Calculated properties

| formula | symmetry | system | method | remark | result | expt. |
|---|---|---|---|---|---|---|
| NbAuLi | Cmme, #67 | at 12 GPa | LDA | - | cell volume per atom 14 A^3/atom | - |
| Pt2Ni2CuRu3 | Fmmm | -1% biaxial strain in the (001) plane | PBEsol | - | longest center-to-vertex distance in the Ru coordination polyhedron 2.663 Å; (001) out-of-plane strain 1.206 % | - |
| PbF$_2$ | P4$_2$/mnm, #136 | - | PBEsol | - | cell volume per atom 20 A^3/atom | PbF2 (Fm-3m): volume = 17.46 Å³/atom (diffraction) |
| RhNi$_2$Mg$_3$ | P4/mmm, #123 | - | HSE06 | - | lowest optical phonon frequency at Γ (imaginary shown as negative) 116.0 cm^-1 | - |
| NaAlS2 | C2/c | - | HSE06+BSE | - | n(589 nm) with excitonic effects 2.212 | - |
| Ca$_3$SnSe$_4$ | P4/mmm, #123 | - | AM05 | - | theoretical band gap E$_g$ 0.5 eV | - |
| ErFe2Si2 | I4/mmm | +1% biaxial strain in the (001) plane | HSE06 | doubtful | DOS within ~0.2 eV of E$_F$ 0.234 states/eV per atom | - |
| HgAs$_2$S$_4$ | C2/m, #12 | - | PBEsol | - | electron effective mass m* 0.32 m₀ | - |
| rock-salt BaO | Fm$\bar{3}$m, #225 | - | PBEsol | - | unit-cell parameter a 5.489 Å; mass density 6.158 g/cm3; average nearest-neighbor distance 2.745 Å; d$_{min}$(Ba–any atom) 2.745 Å | a = 5.5 Å (fcc), density = 6.09 g/cm³ (halite, calculated from molar volume) |
| ordered Sn$_{0.125}$Si$_{0.875}$ | Cm, #8 | -0.8% biaxial strain in the (001) plane | GW (G₀W₀@HSE06) | - | theoretical band gap E$_g$ 0.8 eV | - |
| VNbCSn | P-3m1 | - | PBEsol | without LO-TO splitting | ω$_{max}$(Γ) 678 cm^-1 | - |
| ordered Sc$_{0.5}$In$_{0.25}$Al$_{0.25}$N | P2/m, #10 | - | LDA | - | theoretical minimum direct band gap 1.420 eV | - |